Formula & Symmetry & System & expt. & Functional & Calculated band gap [eV] \\
\hline
zirconium diselenide & - & freestanding sheet & - & PBE & 0.4 \\
TiZrBa$_{2}$O$_{6}$ & P4/mmm & +1.2% (001) biaxial strain & unstrained TiZrBa2O6 (alloy, Pm-3m): band gap = 3.3 eV (diffuse reflectance) & HSE06 & 3.7 \\
TiCaO$_{2}$S & P4/mmm & - & - & GW (G₀W₀@PBE) & 1.7 \\
GaTe & - & sheet & - & r2SCAN & 1.8 \\
ferroelectric orthorhombic zirconia & - & under uniaxial strain of +1.6% in the [001] direction, other dimensions fixed & unstrained ZrO2 (phase not stated): band gap = 5.8 eV & r2SCAN+rVV10 & 4.3 \\
Fe$_{3}$Co & P4/mmm & - & - & PBEsol & 0.0 \\
orthorhombic lanthanum dititanate & Cmc2$_{1}$ & - & La2Ti2O7 (monoclinic perovskite, P21): band gap = 3.8 eV & PBE & 2.8 \\
NiPd$_{3}$Ge$_{4}$ & Pm & - & - & WC & 0.0 \\
MnSiN2 & Pna21 & - & band gap = 3.5 eV (powder, diffuse reflectance) & PBE0 & 4.8 \\
ZnCdLi$_{2}$P$_{2}$ & R3m & +2% (0001) biaxial strain & - & GW (G₀W₀@PBE) & 1.4 \\
HfTaC2 & R-3m & - & - & SCAN & 0.0 \\
ordered HgSe$_{0.2}$Te$_{0.8}$ & I4/mmm & in the Pb$_{5}$SeTe$_{4}$ lattice & - & HSE06 & 0.0 \\
wurtzite indium arsenide & - & external pressure of 3 GPa & InAs (wurtzite, P63mc): band gap = 0.48 eV (nanostructure, 10 K, polarized photocurrent spectroscopy) & HSE06 & 0.5 \\
CdSiN$_{2}$ & P-6m2 & - & - & PBEsol+D3(BJ) & 0.0 \\
SiGe$_{2}$N$_{4}$ & P2$_{1}$/m & external pressure of 8 GPa & - & WC & 3.3 \\
ordered CdSe$_{0.5}$Te$_{0.5}$ & R-3m & - & - & HSE06+D4+SOC & 0.0 \\